Q: What does PET-OMat-S (machine-learned potential) give for PbGe₂C₃ in P3m1 (constrained to the PbSi₂C₃ lattice) (remark: without LO-TO splitting)?
A: The highest Γ-point phonon frequency is 802 cm⁻¹.

Q: What does GGA-PBE give for 4H-silicon carbide (uniaxially strained by +1% along [0001])?
A: The lowest q = 0 optical phonon frequency ν_opt (minus sign if imaginary) is 190.3 cm⁻¹, the orientationally averaged electronic relative permittivity εr,∞ is 7.153, the orientationally averaged refractive index in the long-wavelength limit is 2.675 and the birefringence (ne − no) is 0.071.
Experimentally, SiC (4-layer polytype, P63mc) has a size of the birefringence of 0.0543 (doped, at 584 nm, interference fringes in a prism). Experimentally, unstrained SiC (4H, P63mc) has an electronic permittivity of 6.56 (in the basal plane) and a refractive index of 2.64 (at 600 nm).

Task: estimate the GGA-PBE result for zinc-blende GaN in F-43m (+1.5% uniaxial strain along [001]).
Answer: lowest q = 0 optical phonon frequency ν_opt (minus sign if imaginary) 507.6 cm⁻¹, orientationally averaged electronic relative permittivity εr,∞ 6.181 and orientationally averaged refractive index in the long-wavelength limit 2.486
In experiments on unstrained GaN (zinc blende, F-43m), the electronic permittivity is 5.35 (single crystal, 300 K). In experiments on unstrained GaN (zincblende, F-43m), the refractive index is 2.3 (at 1550 nm).

Q: What does GFN1-xTB (tight binding) give for Cu₃Cl₂Br in I4/mmm?
A: The me* is 0.28 m_e.